Calculated properties

| formula | symmetry | case | method | remark | volume [Å³/atom] | experimental value |
|---|---|---|---|---|---|---|
| Zn4IrCu | I4/mmm | - | r2SCAN | - | 16.3 | - |
| Si4CGe3 | Amm2, No. 38 | pressurized to 3 GPa | r2SCAN | - | 17.9 | - |
| Rb2VCl3F | Immm, No. 71 | uniaxially strained by +1.6% along [001] | CHGNet 0.3.0 (machine-learned potential) | not the ground state | 27.5 | - |
| TaW | Cmme, No. 67 | - | OFR2 | - | 16.6 | - |
| InN | F-43m | - | PET-OMat-S (machine-learned potential) | - | 16.1 | InN (P63mc): volume 15.39 Å³/atom (diffraction) |
| Ca2LaTaO6 | R-3, No. 148 | - | r2SCAN | - | 14.5 | - |
| CrCoGe | P63/mmc | - | PBEsol | - | 11.8 | volume 12.43 Å³/atom (300 K, diffraction) |
| TiRu3 | P6_3/mmc, No. 194 | - | HSE06 | - | 13.8 | - |
| FeC2N2S2 | C2/m, No. 12 | - | BEEF-vdW | not the ground state | 18.1 | volume 16.92 Å³/atom (10 K, diffraction) |
| MoCl3 (molybdenum(III) chloride) | R-3c, No. 167 | - | LDA | not the ground state; doubtful | 19.5 | MoCl3 (C2/c): volume 22.32 Å³/atom (diffraction) |
| La2PtZn | Amm2, No. 38 | - | PBEsol | - | 25.2 | - |
| CsNa2Sc3Se6 | Cm, No. 8 | - | r2SCAN | - | 26.1 | - |
| Au8Al | I4/mmm | - | PBEsol | - | 16.8 | - |
| C15 Laves phase BaPd2 | Fd-3m | - | PBEsol | - | 20.6 | - |
| AuInSn | Pmn2_1, No. 31 | - | HISS+SOC | - | 23.9 | - |
| AgInAt4 | I-4, No. 82 | +0.8% (001) biaxial strain | PET-MAD-S 1.6 (machine-learned potential) | - | 42.8 | - |
| TiNiIrAl | F-43m, No. 216 | pressurized to 8 GPa | PBEsol | - | 12.9 | - |
| Cu2AuBiSe4 | I-42m, No. 121 | - | PBEsol | - | 24.1 | - |
| 1T-stannic selenide | P-3m1, No. 164 | uniaxially strained by +3% along [11-20] | PET-OMat-S+D3(BJ) (machine-learned potential) | doubtful: it relaxed to a cell whose proportions differ from the given one's by over 8% | 25.4 | unstrained SnSe2 (P-3m1): volume 25.64 Å³/atom (diffraction) |
| Ir2AlGa | Fm-3m, No. 225 | - | rSCAN | - | 13.7 | - |
| WZ indium monophosphide | - | uniaxially strained by +1% along [1-100] | r2SCAN | - | 25.9 | unstrained InP (F-43m): volume 25.41 Å³/atom (diffraction) |
| CaSiAs2 | I-42d, No. 122 | - | TM | - | 23.2 | - |
| zinc-blende GaAs | F-43m | - | SG4 | - | 22.6 | volume 22.59 Å³/atom (diffraction) |
| AgZr6Sn | P-6m2 | - | PBEsol | - | 21.1 | - |